First-principles data

[rev-vdW-DF2] GeTi4S7Se3 [P3m1]: density of electronic states g(E) within roughly 0.4 eV on either side of the Fermi level = 0.282 states/eV per atom
[LAK] TiMoReS6 [P3m1] (remark: doubtful): spin polarisation of the electronic states near the Fermi level = 68.54 %
[r²SCAN] GaFeMo [I4mm] (remark: doubtful): D_calc = 9.437 g/cc, mean nearest-neighbour distance = 2.489 Å, a-axis length = 2.833 Å, lattice parameter c = 9.711 Å, average of the 13 shortest interatomic distances from the Mo site = 2.725 Å
[r²SCAN] α-bismuth iron oxide, +2.25% [1-100]/[0001] shear strain: mean nearest-neighbour distance = 2.009 Å, shortest center-to-vertex distance in the Fe coordination polyhedron = 1.942 Å, longest Fe–neighbour distance in the first coordination sphere = 2.159 Å
[PET-OMat-S (machine-learned potential)] CdIn2Zr5 [I4/mmm]: mean atomic volume = 22.3 A^3/atom
[r²SCAN] MgNiGaO4 [Imma]: longest Mg–neighbour distance in the first coordination sphere = 2.033 Å
[r²SCAN] BiLu3O6 [R-3]: electron effective mass = 2.35 m₀
[GW (G0W0 from r2SCAN)] C4H20B4Cl2N2O6 [P-1]: theoretical minimum direct energy gap = 7.210 eV
[PET-MAD-S 1.6 (machine-learned potential)] CrB-type niobium monoboride: mean atomic volume = 11.5 A^3/atom [experiment: volume = 11.39 Å³/atom (diffraction)]
[PET-MAD-S 1.6 (machine-learned potential)] ordered Mg0.8Zn0.2S [R-3m]: Hill-averaged shear modulus G_H = 48.56 GPa, Hill Young's modulus E_H = 122.1 GPa, second-order elastic constant C11 = 152.6 GPa, second-order elastic constant C12 = 52.60 GPa, second-order elastic constant C13 = 46.45 GPa, second-order elastic constant C33 = 158.9 GPa
[WC] CoMo [Pm-3m], with the lattice vectors of TiCo: density of electronic states g(E) within roughly 0.2 eV on either side of the Fermi level = 1.634 states/eV per atom, Fermi-surface average of v_F = 3.121 10⁵ m/s, spin polarisation of the electronic states near the Fermi level = -27.41 %, largest local magnetic moment (spin contribution) = 1.488 μB
[BEEF-vdW] Ga2Pd9Hf [P4/mmm]: mean atomic volume = 15.8 A^3/atom
[BLYP] NiSc5 [P63/mmc]: density of electronic states g(E) within roughly 0.4 eV on either side of the Fermi level = 1.681 states/eV per atom
[HSE06+D3] Sc6SnTe10 [R-3m], +3% (0001) biaxial strain, out-of-plane dimension fixed (remark: doubtful: two programs disagree under rVV10): elastic strain energy = 14.26 meV per atom
[r²SCAN] cadmium germanium diphosphide chalcopyrite, +2.4% (110) biaxial strain, out-of-plane dimension fixed: theoretical minimum direct energy gap = 0.933 eV [experiment: unstrained CdGeP2 (I-42d): band gap = 1.8 eV (0 K)]
[SevenNet-l3i5 (machine-learned potential)] AlTi2C MAX phase, ε_[0001] = -1%, uniaxial: mean atomic volume = 13.9 A^3/atom
[MACE-MPA-0 (machine-learned potential)] Ag3NbSeTe3 [Ima2], Cm order with 42% unlike pairs: B_0 = 20 GPa
[rev-vdW-DF2] ScInSe3 [R3m]: Hill-averaged shear modulus G_H = 18.62 GPa, Hill Young's modulus E_H = 47.50 GPa, second-order elastic constant C11 = 77.97 GPa, second-order elastic constant C12 = 27.25 GPa, second-order elastic constant C13 = 16.76 GPa
[OFR2] chromium diboride (CrB2) [R-3m]: density of electronic states g(E) within roughly 0.2 eV on either side of the Fermi level = 0.396 states/eV per atom
[r²SCAN] Al2La2SrGe4 [P1], P1 configuration: density of electronic states g(E) within roughly 0.4 eV on either side of the Fermi level = 0.419 states/eV per atom, total-energy difference E − E(ordered Cm) = -9.497 meV per atom
[SevenNet-l3i5 (machine-learned potential)] BiIn2IrO8 [Cmmm], -0.8% isotropic strain within the (001) plane: elastic strain energy = 1.310 meV per atom, half-trace of the in-plane stress tensor (compression negative) = -2.008 GPa
[PBEsol] zinc metasilicate (ZnSiO3) [R32], -1.5% (0001) biaxial strain, out-of-plane dimension fixed: static ε_r = 15.1
[PBEsol] AlTi4N4 [I4/m]: second-order elastic constant C33 = 541.9 GPa, second-order elastic constant C44 = 131.5 GPa, Poisson's ratio (Voigt–Reuss–Hill average) = 0.258, polycrystalline longitudinal sound velocity = 9.129 km/s, v_t (polycrystal) = 5.211 km/s, Debye temperature (elastic) = 797.4 K
[PBEsol] NbTaZrSb [I4/mmm]: formation energy per atom = -0.25 eV/atom
[PBEsol] TiCoPtAl [F-43m], +1.2% uniaxial strain along [001]: orbital moment of the most magnetic element = 0.024 μB, elastic strain energy = -0.270 meV per atom, uniaxial stress (+ tensile, − compressive) = -0.714 GPa
[PET-OMat-S (machine-learned potential)] AlGeP [P3m1]: second-order elastic constant C44 = 41.34 GPa, Poisson's ratio (Voigt–Reuss–Hill average) = 0.236, theoretical Vickers hardness (H_v, empirical model) = 6.984 GPa, polycrystalline longitudinal sound velocity = 6.364 km/s, v_t (polycrystal) = 3.740 km/s, Debye temperature (elastic) = 441.4 K
[SevenNet-0 (machine-learned potential)] MoTiW2S8 [P3m1] (remark: doubtful: it includes the strain energy of another functional's geometry): formation energy per atom = -0.95 eV/atom
[Stillinger-Weber (force field)] ordered Cd0.25Hg0.75S [R3m]: B_0 = 67 GPa
[PBEsol] Pd3PtNb2 [Pmm2], -1.5% isotropic strain within the (100) plane: mean atomic volume = 15.1 A^3/atom
[MGGAC] urea (CH4N2O) [P-421m], at 2 GPa: harmonic average of the effective mass of holes over crystal directions = 5.224 m₀
[r2SCAN-L] Fe5Ir [Cmmm], at 2.5 GPa: theoretical electronic band gap = 0.00 eV
[SCAN0] H2CdF4 [C2/m]: theoretical minimum direct energy gap = 7.760 eV